LiMn₄O₈ (No. 166) by MS2 → net spin moment 0.85 μB per atom
Br₂Cu₃O₄Sr₂ (No. 139), -0.5% [001] uniaxial strain by vdW-DF → net spin moment 0.00 μB per atom
PtFe (R-3m), +4.5% shear strain between [0001] and [1-100] by DFT-LDA → net spin moment 1.52 μB per atom; vs expt.: unstrained PtFe (P4/mmm): saturation moment per atom 1.7 μB (magnetization)
FeCoPd2 (F-43m), on the lattice of FeCoNi2 by r²SCAN → net spin moment 1.33 μB per atom
SrCo2P2 (I4/mmm), +1.6% uniaxial strain along [001] by r²SCAN → net spin moment 0.16 μB per atom
Ag₂Gd₂Pb (No. 127) by PBE+U → net spin moment 2.95 μB per atom
Au₂CoCu (No. 12), (100) biaxial strain, ε = +1% by RPBE → net spin moment 0.46 μB per atom
spinel cobalt(II,III) oxide, pressure: 4.5 GPa by GGA-PBE → net spin moment 0.00 μB per atom
sodium manganese dioxide (NaMnO₂) (No. 2) by HSE03 → net spin moment 0.00 μB per atom
CuMg₂O₃ (No. 71) by BLYP → net spin moment 0.00 μB per atom
layered perovskite Sr2RuO4 (I4/mmm) by GGA-PBE → net spin moment 0.04 μB per atom
Co₂NiPt (No. 65) by DFT-LDA → net spin moment 1.12 μB per atom
cubic double perovskite CrMoO₆Sr₂ by r²SCAN → net spin moment 0.20 μB per atom
AgGaNd₂ (No. 123), pressure: 6 GPa by GGA-PBEsol → net spin moment 1.82 μB per atom
Fe₂NiPt (No. 65) by DFT-LDA → net spin moment 1.53 μB per atom
CdFeNi₄O₈ (No. 216) by PBE+U → net spin moment 0.00 μB per atom
B₂Fe₃Pt (No. 42) by TPSS → net spin moment 1.17 μB per atom
NiPtSi (No. 119), using the PtPdSi cell parameters by GGA-PBEsol → net spin moment 0.00 μB per atom
rock-salt praseodymium phosphide by GGA-PBE → net spin moment 0.99 μB per atom
C₂Co₃In₂Ni₃ (No. 115) by DFT-LDA → net spin moment 0.05 μB per atom
cubic Heusler Mn3Ge (Fm-3m) by AM05 (remark: doubtful) → net spin moment 0.26 μB per atom; vs expt.: Mn3Ge (D0_22, I4/mmm): saturation moment per atom 0.23 μB (298 K, composition Mn3.4Ge)
PtSe₂Te₂Ti (No. 164), pressure: 2 GPa by GGA-PBEsol → net spin moment 0.00 μB per atom
GdCuSb2 (P4/nmm), -1.5% biaxial strain in the (100) plane by GGA-PBE → net spin moment 1.72 μB per atom
LiNiGa2 (Fm-3m), on the lattice of LiPtGa2 by r²SCAN → net spin moment 0.00 μB per atom
MnFePd6 (P4/mmm) by optB86b-vdW → net spin moment 1.09 μB per atom
Sr4Mg3MnF16 (Cm) by PBE+U → net spin moment 0.21 μB per atom
B20 manganese monosilicide, (001) biaxial strain, ε = -1.5% by r²SCAN → net spin moment 0.92 μB per atom; vs expt.: unstrained MnSi (cubic B20, P213): saturation moment per atom 0.2 μB (single crystal, SQUID magnetometry)
Sc2NiGa8 (P4/mmm) by GGA-PBE → net spin moment 0.00 μB per atom
hexagonal perovskite barium vanadium sulfide by GGA-PBE → net spin moment 0.15 μB per atom
LuSi₆V₆ (No. 191) by GGA-PBE → net spin moment 0.00 μB per atom
MnVAsBi (P3m1) by GGA-PBEsol → net spin moment 0.95 μB per atom
AlO₂Se₂V (No. 187), using the GaVO₂Se₂ cell parameters by PBE+D3(BJ) (remark: doubtful) → net spin moment 0.08 μB per atom